Experimentally, Fe1 Si2 (P4/mmm) has a volume of 12.47 Å³/atom (diffraction). According to r²SCAN, Fe1 Si2 [C2/m, no. 12] has a volume of 12.0 Å³/atom.
At the r2SCAN+rVV10 level, Cs2 Cu1 Nb1 Te4 [C2, no. 5] shows a volume of 38.8 Å³/atom.
At the r2SCAN+rVV10 level, Cl4 Na1 Y1 [P3, no. 143] shows a volume of 21.7 Å³/atom.
At the r2SCAN+rVV10 level, Ca11Te9Br4 [C2/m] shows a volume of 33.3 Å³/atom.
According to r2SCAN+rVV10, LiNbO3-type ZnSnO3 has a volume of 11.2 Å³/atom.
According to r2SCAN+rVV10, Ge1 Tc2 W1 [Fm-3m, no. 225] has a volume of 14.4 Å³/atom.
At the r²SCAN level, Ho2 Pt1 [Pnma, no. 62] shows a volume of 24.3 Å³/atom.
At the HSE06+D3 level, ordered K0.5Li0.5AuO2 [Pmmm, no. 47] shows a volume of 14.5 Å³/atom.
At the r2SCAN+rVV10 level, Mo6 Se8 Sn1 [R-3, no. 148] shows a volume of 20.9 Å³/atom.
According to GGA-PBEsol, As2 Mg1 O6 [P-31m, no. 162] has a volume of 10.1 Å³/atom.
According to r²SCAN, AcIrSi [I41md] has a volume of 23.2 Å³/atom.
According to r2SCAN+U, Cr1 O5 V1 [Cm, no. 8] has a volume of 13.0 Å³/atom.
At the r²SCAN level, Au1 Ba3 H5 [Cmcm, no. 63] shows a volume of 20.9 Å³/atom.
According to r²SCAN, Li6 O2 Po1 [Fd-3m, no. 227] has a volume of 13.5 Å³/atom.
According to r²SCAN, Bi1 Cd2 O6 P1 [Pnma, no. 62] has a volume of 14.0 Å³/atom.
At the r²SCAN level, Ti3Hg4C2 [R-3m] shows a volume of 16.3 Å³/atom.